Calculated properties

KNbF₆ [P-31c, No. 163] by r²SCAN => formation energy -3.39 eV/atom
LiNbO3-type FeScO₃ by GGA-PBE => calculated E_g (direct) 1.17 eV
SbAsTe2I2 [Cm] by r²SCAN+rVV10 => calculated E_gap 0.79 eV
Ca₄U₂O₉ [Cc, No. 9], species: O2 by r²SCAN => decomposition energy per O₂ released 8.67 eV per molecule, first-stage gravimetric O₂ release capacity 2.1 %
Tl₃Fe₂Cl₉ [P-3m1, No. 164] by r²SCAN+U+rVV10 => density 5.04 g/cm3, ΔE vs. competing phases -12 meV/atom
Na₅Ti₃O₈ [R-3m, No. 166] by r²SCAN+rVV10 => density 3.77 g/cm3, ΔE vs. competing phases 36 meV/atom, cohesive energy 5.38 eV/atom, Fermi-level density of states 0.18 per eV per atom
VO₂ [Pca2₁, No. 29] by r²SCAN+U => density 4.69 g/cm3; vs measured: VO2 (monoclinic, P21/c): density 4.65 g/cm³ (X-ray density)
Ti₆PdSb₂ [P-62m, No. 189] by GGA-PBEsol => formation energy -0.47 eV/atom
U₅C₃S₂ [R-3m, No. 166] by r²SCAN => energy released upon reaction with solid Fe 0.05 eV/atom, weight gain in the first step of iron uptake 2.2 %
Hf₂VAl₃ [P6₃/mmc, No. 194] by r²SCAN => cell volume per atom 17.4 Å3/atom
K₆Te₅ [C2/m, No. 12] by GGA-PBE => calculated E_gap 0.86 eV
NaP [P2₁2₁2₁, No. 19] by r²SCAN => cell volume per atom 21.2 Å3/atom; vs measured: volume 21.60 Å³/atom (diffraction)
BeW₃N₆ [R3m, No. 160] by r²SCAN => formation energy -0.54 eV/atom
Mn₂O(CN₂) [C2, No. 5] by r²SCAN => formation energy -0.79 eV/atom
KFeH₃ [P6₃/mmc, No. 194] by r²SCAN (remark: the magnetic order is undecided) => site magnetic moment (max.) 1.95 μ_B, saturation magnetic polarisation J_s 0.39 T, Fermi-level spin polarization magnitude 47 %, energy of the lowest non-ferromagnetic order relative to the ferromagnetic state 2 meV per magnetic atom
Ru₂TaSn [Fm-3m, No. 225] by GGA-PBE => formation energy -0.23 eV/atom
CoReO4 [Cmmm] by r²SCAN+U => formation energy -1.66 eV/atom
TlVMoBr₆ [Cm, No. 8] by r²SCAN+U+rVV10 => calculated E_g (direct) 2.64 eV
Y6NiZn2 [Immm], (100) surface by PET-MAD, on a structure that it relaxed and DFT didn't => ΔE_ads of H* (MLFF energy, MLFF-optimised geometry) -1.11 eV, CH₃ adsorption energy from relaxation with a machine-learned potential -0.43 eV, MLP-predicted E_ad of H minus that of CH₃ on the MLP-relaxed structure -0.68 eV
Y₂CoAu [Fm-3m, No. 225] by GGA-PBE => formation energy -0.45 eV/atom
PmMg₁₅Sn₈ [F-43m, No. 216] by r²SCAN => density 3.81 g/cm3, ΔE vs. competing phases 47 meV/atom, Fermi-level density of states 0.20 per eV per atom
YFe₂S₄ [P-1, No. 2] by r²SCAN => density 3.58 g/cm3, ΔE vs. competing phases 91 meV/atom, cohesive energy 4.73 eV/atom
TlRa2PaO6 [C2/m] by r²SCAN => cell volume per atom 17.2 Å3/atom
BaPd₄Ge₄ [I422, No. 97] by r²SCAN => formation energy -0.54 eV/atom